How well do first-principles methods describe Ba5In2Al2IrO13Cl (P63/mmc)?

Volume: calculated: DFT-r2SCAN 15.71 Å³/atom | measured: 15.55 Å³/atom (diffraction)